DFT results

PdZn$_4$ (space group Immm) (on the lattice of PdCu4) was studied in GGA-PBEsol, where its Θ$_D$ (elastic) equals 351.1 K.
UAl$_3$ (space group Pm$\bar{3}$m) (+2.25% uniaxial strain along [001]) was studied in PBEsol+SOC (remark: not the ground state), where its net magnetic moment μ equals 0.45 μB/atom.
Within LAK, Be8CoIrAl2 (space group P-4m2) (-0.5% uniaxial strain along [100]) is found to have a harmonic average of the effective mass of holes over crystal directions of 0.300 m_0.
Within BEEF-vdW, Y$_3$Se$_2$S$_2$ (space group C2/m) (remark: doubtful: it includes the strain energy of another functional's geometry) is found to have a heat of formation of -1.99 eV per atom.
Within PET-MAD-S 1.6 (machine-learned potential), AuIn$_3$Sb$_2$Te$_2$ (space group P$\bar{4}$m2) is found to have a heat of formation of -0.26 eV per atom.
When As2S3 (amorphous) at ambient pressure is measured, the refractive index is 2.4 (fiber glass). anorpiment (As2S3) (space group P-1) (at 0.5 GPa) was studied in rev-vdW-DF2, where its photon energy at which the absorption coefficient reaches 10 μm⁻¹ equals 2.240 eV, its reflectance R at λ = 589 nm equals 34.39 %, its index of refraction n for 589 nm light equals 3.816, its k at 589 nm equals 0.261, its index of refraction n for 193 nm light equals 1.504 and its k at 193 nm equals 1.955.
Within r2SCAN+SOC, CaMgAg$_2$Au$_3$ (space group C2) (remark: doubtful) is found to have a mean density of states in a window of roughly ±0.2 eV centred on E$_F$ of 0.330 states/eV per atom.
W$_3$TaSi$_8$ (space group Cmmm) was studied in MACE-MPA-0 (machine-learned potential), where its V/N equals 13.7 Å^3/atom.
GeP$_2$O$_6$F$_2$ (space group P$\bar{3}$) was studied in SevenNet-0+D3(BJ) (machine-learned potential), where its lowest zone-center optical phonon frequency (negative if imaginary) equals 128.5 cm^-1.
Within sX-LDA, TiSSe4O12 (space group P-1) is found to have a computed minimum vertical band gap of 2.674 eV.
Li$_2$YScS$_4$ (space group P2/m) was studied in GGA-PBEsol, where its lowest zone-center optical phonon frequency (negative if imaginary) equals 97.91 cm^-1.
Within r2SCAN-L, Ba$_2$NiAg$_3$Si$_2$ (space group P3m1) is found to have a computed band gap E$_g$ of 0.00 eV.
Within rVV10, Pb2GeCl6 (space group C2/m) (on the lattice of Pb2GeBr6) is found to have a computed band gap E$_g$ of 2.26 eV.
ordered MgS$_{0.125}$Se$_{0.875}$ (space group P3m1) (-4.5% biaxial strain in the (0001) plane, other dimensions held) was studied in GGA-PBEsol, where its electron effective mass equals 0.20 m_0.
When SrPbO3 (Pnma) is measured, the band gap is 1.76 eV (optical). Within HSEsol, SrPbO$_3$ (space group Imma) is found to have a computed minimum vertical band gap of 1.201 eV.
Experiment gives C18H12AuS12 (P-1) a volume of 13.08 Å³/atom (300 K, diffraction). Within HSE06+D3(BJ), C$_{18}$H$_{12}$AuS$_{12}$ (space group P$\bar{1}$) is found to have a V/N of 12.6 Å^3/atom.
Within BEEF-vdW, TaTiNb$_5$Pd (space group Immm) (+2.4% uniaxial strain along [100], other dimensions held) is found to have a mean density of states in a window of roughly ±0.2 eV centred on E$_F$ of 1.431 states/eV per atom, a strain-induced change in total energy of 6.343 meV/atom and a uniaxial stress σ (positive in tension) of 4.979 GPa.
Within rVV10, C$_{10}$H$_8$Br$_2$Cl$_2$N$_2$Pd (space group P$\bar{1}$) (at 0.5 GPa) (remark: without LO-TO splitting) is found to have a highest phonon wavenumber at q = 0 (without LO–TO splitting) of 3143 cm^-1.
Within r²SCAN, TaIr$_2$ (space group Cmmm) is found to have a maximum distance from Ir to its first-shell neighbors of 2.886 angstrom.
Within AM05, Ni$_3$Co$_2$ (space group Cmmm) is found to have a net magnetic moment μ of 1.05 μB/atom.
KSrCO$_3$F (space group P$\bar{6}$m2) (-3% biaxial strain in the (0001) plane, other dimensions held) was studied in GGA-PBEsol (remark: without LO-TO splitting), where its highest phonon wavenumber at q = 0 (without LO–TO splitting) equals 1453 cm^-1.
Within HSE, VRhPtPd (space group P4mm) is found to have a mean density of states in a window of roughly ±0.4 eV centred on E$_F$ of 0.625 states/eV per atom.
Within GGA-PBEsol, Ga$_3$In$_4$BN$_8$ (space group P3m1) is found to have a V/N of 12.7 Å^3/atom.
Mg2SiGeO6 (space group P1) was studied in DFT-LDA, where its computed band gap E$_g$ equals 0.73 eV.